Computed values

RbTi5Se8 [C2/m], neutral Ti vacancy (site 3 of 3), 28-atom cell, from the pure elements; GGA-PBEsol (remark: doubtful: it relaxed to a cell whose proportions differ from the given one's by over 8%); formation energy 2.5 eV
Au2Ni3Sn2 [R-3m, no. 166]; GGA-PBEsol; stiffness matrix element C33 217.9 GPa; stiffness matrix element C44 29.07 GPa; Poisson's ratio (Voigt–Reuss–Hill average) 0.383; polycrystalline longitudinal sound velocity 4.024 km s⁻¹; polycrystalline transverse sound velocity 1.750 km s⁻¹; Debye temperature from elastic constants 236.4 K
BRu(10-10) surface [P63/mmc, no. 194], 9.8 Å thin film; r²SCAN; average nearest-neighbor distance 2.125 Å; height difference between the highest and lowest nuclei in the film 8.540 Å; shortest interatomic contact 2.081 Å
La2ZnRhO6 [P21/c], (010) surface, 11.3 Å film; GGA-PBEsol; E_surf 1.3 J/m^2
ZrSn4S2Se8 [Cm]; optB88-vdW; calculated bandgap energy 0.2 eV
wolframite-type O4ScTa, Se-for-Ta substitution, on 1 of 4 sublattice sites; r²SCAN; net magnetic moment of the simulation cell (spin only) 1 μ_B; largest atomic spin magnetic moment 0.151 μ_B
Ag3Au8 [C2/m, no. 12]; r²SCAN; atomic volume 17 Å³/atom
Y3RuIn3Ge2 [P-62m], (10-10) surface, 18.8 Å film; r²SCAN; average nearest-neighbor distance 2.843 Å; height difference between the highest and lowest nuclei in the film 17.40 Å; shortest interatomic contact 2.771 Å
Zr2CoGe [P21/m], (001) surface, 13.7 Å film; SOGGA; DOS near E_F (about ±0.2 eV) 0.931 states/eV per atom
AuBaNiSn2, (100)-cut slab, with a thickness of about 9 Å, orientation given in the ordered crystal's own axes; optB86b-vdW; calculated bandgap energy 0.0 eV
Al2GaN5Sc2 [C2/m, no. 12]; PET-MAD-S 1.6+D3(BJ) (machine-learned potential); formation energy from the elements -1.5 eV/atom
FeGeScSiZr [Cm, no. 8]; r2SCAN+rVV10; atomic volume 16 Å³/atom
O6RaSb2 [P-31m, no. 162], Ge-for-Sb substitution, on 1 of 12 sublattice sites; LDA; calculated largest energy gap near the Fermi level 2.731 eV; calculated HOMO-LUMO gap 0.000 eV
Sc6Se5 [C2/m, no. 12]; PET-OMat-S (machine-learned potential); B_0 65 GPa
CoMnSnTi [F-43m, no. 216], Fe-for-Mn substitution, on 1 of 8 sublattice sites; MACE-MPA-0 (machine-learned potential); substitutional energy -0.1 eV
BPd2 [Pnnm, no. 58], Bi-for-Pd substitution, on 1 of 16 sublattice sites; TM (remark: doubtful: it includes the strain energy of another functional's geometry); substitutional energy 2.7 eV
MoTe2 [P63mc, no. 186], two-dimensional crystal, 3-layer slab; HISS; calculated lowest direct bandgap 1.470 eV [lab value: bulk MoTe2 (P63/mmc): smallest direct gap 1.06 eV (spectroscopic ellipsometry)]
As2In6NP3 [Cm, no. 8], neutral N-on-P antisite (site 2 of 3), 36 atoms per supercell, pure elements as reference; PET-OMat-S (machine-learned potential); formation energy 1.3 eV
GeNSc3(100) surface [P4/mbm, no. 127], 9.1 Å thin film; r²SCAN; E_surf 1.4 J/m^2
AuCuIn(001) surface [I4/mmm, no. 139], 13.6 Å thin film; HSE; WF 4.3 eV
Cu3In2 [P-3m1, no. 164], neutral vacancy on the In sublattice, cell size N_atoms = 45; vdW-DF2 (remark: doubtful); DOS near E_F (about ±0.4 eV) 0.252 states/eV per atom
Sc6In2N [Fm-3m], (111) surface, 10.3 Å film; HSE (remark: doubtful: it includes the strain energy of another functional's geometry); E_surf 1.2 J/m^2
Ni2Rh5 [I4/mmm, no. 139], neutral Ni-on-Rh antisite (site 1 of 3), cell size N_atoms = 35; optPBE-vdW; DOS near E_F (about ±0.4 eV) 1.627 states/eV per atom; spin polarization near the Fermi level -5.26 %; net magnetic moment of the simulation cell (spin only) 3.074 μ_B; largest atomic spin magnetic moment 0.269 μ_B
Ba2HgSb2(100) surface [Cmc21, no. 36], 4.9 Å thin film; GGA-PBEsol; E_surf 0.6 J/m^2
C2Sc3 [P-3m1, no. 164], neutral vacancy on the C sublattice, 35-atom supercell, C-rich conditions; LDA (remark: doubtful: it includes the strain energy of another functional's geometry); formation energy 1.0 eV
Fr2Se3(110) surface [Cmc21, no. 36], 6.5 Å thin film; GGA-PBEsol; VBM depth below vacuum 3.8 eV
AgCuInY(110) surface [F-43m, no. 216], 4.8 Å thin film; HSE (remark: doubtful: it includes the strain energy of another functional's geometry); E_surf 1.1 J/m^2
FeSe2Tl(100) surface [C2/m, no. 12], 10.3 Å thin film; HSE (remark: not the ground state; doubtful); calculated bandgap energy 0.0 eV [lab value: bulk FeSe2Tl (C2/m): band gap 0.68 eV (electrical conductivity vs temperature)]
YTiGe [I4/mmm], (100) surface, 6.0 Å film; r²SCAN; average nearest-neighbor distance 2.811 Å; height difference between the highest and lowest nuclei in the film 4.273 Å; shortest interatomic contact 2.724 Å
triclinic BiO4Ta, Fe-for-Ta substitution (site 2 of 2), doped with 25% iron; LAK; calculated largest energy gap near the Fermi level 1.381 eV; calculated HOMO-LUMO gap 1.381 eV [lab value: undoped BiO4Ta (P-1): band gap 2.77 eV (powder, UV-visible diffuse reflectance)]
H8Np3Y [Pm-3m, no. 221]; HSE (remark: doubtful: the cells may be in different spin or electronic states, so their differences needn't come from the stated change); DOS near E_F (about ±0.4 eV) 0.168 states/eV per atom; spin polarization near the Fermi level -32.54 %; largest atomic spin magnetic moment 3.368 μ_B; energy of mixing ΔE_mix (reference states: NpH2 and YH2, both in space group Fm-3m) -101.6 meV per atom
Cu3NbS2Te2 [Cmm2, no. 35], Se-for-S substitution, on 1 of 8 sublattice sites; SCAN+rVV10 (remark: doubtful: it includes the strain energy of another functional's geometry); substitutional energy 0.4 eV